DFT results

| compound | space group | theory | result | experiment |
|---|---|---|---|---|
| C14H28N2O6 | P-1 | r2SCAN+rVV10 | energy above hull 130 meV/atom; cohesive energy 4.38 eV/atom; density 1.37 g/cm³ | - |
| Sc5Bi4 | I4/m | r2SCAN+rVV10 | shear modulus 18.6 GPa; Young's modulus 48.7 GPa; Poisson ratio 0.31; density 6.64 g/cm³; hydrostatic bulk modulus 42.0 GPa; universal anisotropy index 1.9 | - |
| NaIF6 | R-3 | r2SCAN | distance to the next valence band 2.35 eV | - |
| Zr2Si2TeSe | P4mm | r2SCAN | elastic constant (C11) 210 GPa; elastic constant (C12) 41.5 GPa; elastic constant (C13) 28.7 GPa; elastic constant (C33) 32.8 GPa; elastic constant (C44) 40.0 GPa; elastic constant (C66) 91.4 GPa | - |
| Ni5Al6 | Immm | r2SCAN | width of hyperbolic range 0.00 eV; mean interband ε2 from 800 to 2500 nm 34 | - |
| SrLaRu2Si2 | P4mm | r2SCAN | mean Bader charge (Sr) 1.28 e; mean Bader charge (La) 1.25 e; mean Bader charge (Ru) -0.99 e; mean Bader charge (Si) -0.27 e | - |
| V4Ru5Ga | P4/mmm | r2SCAN | magnetisation 0.21 T; spin polarisation at Fermi level 69 % | - |
| B2 LiAg | - | r2SCAN | colour CIELAB (L*) 96; colour CIELAB (a*) -1; colour CIELAB (b*) 2; colour CIELAB (C*) 2 | - |
| vacancy-ordered double perovskite Cs2TeI6 | - | r2SCAN+rVV10 | bulk over shear modulus 1.90; longitudinal sound speed 2.23 km/s; transverse sound speed 1.24 km/s; mean sound speed 1.38 km/s; Debye temperature 116 K; minimum lattice thermal conductivity 0.21 W/(m K) | - |
| Mg2MnVO6 | P1 | r2SCAN+U | other spins edge below the valence band top 1.50 eV; other spins edge above the conduction band bottom 0.62 eV | - |
| Sc4AlC2S | P-6m2 | r2SCAN | states at the Fermi level 0.30 per eV per atom | - |
| FeSbS | Pbca | r2SCAN | volume 16.3 Å³ per atom | FeSbS (P21/c): volume = 16.59 Å³/atom (diffraction) |
| La3GeTe2 | Immm | r2SCAN+rVV10 | absorption of a small sphere in water (400 to 700 nm) 14 μm²/μm³; absorption of a small sphere in water (700 to 1350 nm) 6.7 μm²/μm³ | - |
| Cs2ThBr2Cl4 | C2/m | r2SCAN+rVV10 | hole mass (at 3° from c) 3.7 m_e; hole mass (at 3° from the normal to the bc plane) 4.0 m_e; hole mass (along b) 7.1 m_e | - |
| Ca2VN3 | C2/c | r2SCAN | bulk over shear modulus 1.87; longitudinal sound speed 7.18 km/s; transverse sound speed 4.01 km/s; mean sound speed 4.47 km/s; Debye temperature 552 K; minimum lattice thermal conductivity 1.5 W/(m K) | - |
| C13H18N4O2S | P-1 | HSE06 | computed band gap 4.38 eV | - |
| C13H13ClN4O6 | P-1 | r2SCAN+rVV10 | electron effective mass 18.00 electron masses | - |
| La2IrGa2 | C2/m | r2SCAN | volume 24.1 Å³ per atom | - |
| Y2O2(CN2) | P63/mmc | r2SCAN | electrons per atom (filled shells, N 2p) 4.0; band centre from the valence band top (filled shells, N 2p) -2.91 eV | - |
| Li2NiCl5 | Cmcm | r2SCAN+U+rVV10 | mean Bader charge (Li) 0.91 e; mean Bader charge (Ni) 1.16 e; mean Bader charge (Cl) -0.60 e | - |
| Mn3Ni2 | P4/mmm | r2SCAN | mean Bader basin volume (Mn) 12.3 Å³; mean Bader basin volume (Ni) 13.8 Å³ | - |
| Sc3RhGa2AlGe2 | Amm2 | r2SCAN | mean interband ε2 from 800 to 2500 nm 17 | - |
| Cu3Ag2Au2 | C2/m | r2SCAN | mean interband ε2 from 800 to 2500 nm 21 | - |
| Zr2Ni7 | C2/m | r2SCAN | unscreened plasma energy of free electrons 3.30 eV; least unscreened plasma energy over polarisations 3.09 eV; lowest plasmon 14.43 eV; plasmonic quality −ε1/ε2 at 633 nm 0.28; sunlight absorbed by an opaque piece 36 %; daylight through a 10 nm film 20 % | - |